- In$_{2}$ZnCa$_{2}$ in C2/m: HSE06 theoretical band gap 0.0 eV
- lanthanum phosphate (LaPO$_{4}$) in I4$_{1}$/a: MACE-MPA-0 (machine-learned potential) bulk modulus 141 GPa [measured: LaPO4 (monazite, P21/c): bulk modulus 99 GPa]
- PtCo in P$\bar{3}$m1, biaxial ε$_{∥}$ = -0.5%, (0001) plane: MS0 density of states within about 0.2 eV of the Fermi level 0.626 states/eV per atom, mean Fermi velocity 5.223 10⁵ m/s, spin polarisation near the Fermi level -44.85 %, largest spin moment on one atom 2.053 μB [measured: PtCo (P4/mmm): ordered moment 1.7 μB (for Co, on a powder)]
- CuAg$_{2}$NiO$_{4}$ in P2/m, biaxial ε$_{∥}$ = -1%, (001) plane: PBEsol net magnetic moment 0.1 μB per atom
- zinc-blende Si$_{0.5}$Ge$_{0.5}$: PBEsol0 theoretical smallest direct gap 3.334 eV
- AuCaAs in P$\bar{6}$m2: AM05 density of states within about 0.2 eV of the Fermi level 0.293 states/eV per atom, mean Fermi velocity 4.550 10⁵ m/s
- WScMg$_{2}$O$_{6}$ in R3, ordered R3 structure with 75% unlike-atom pairs: r2SCAN lattice constant a 5.201 Å, lattice constant c 13.94 Å, density 5.697 g/cm³, mean distance to the nearest neighbour 1.997 Å
- Pb3Mg2Sn3S8 in Cm: r2SCAN theoretical band gap 0.2 eV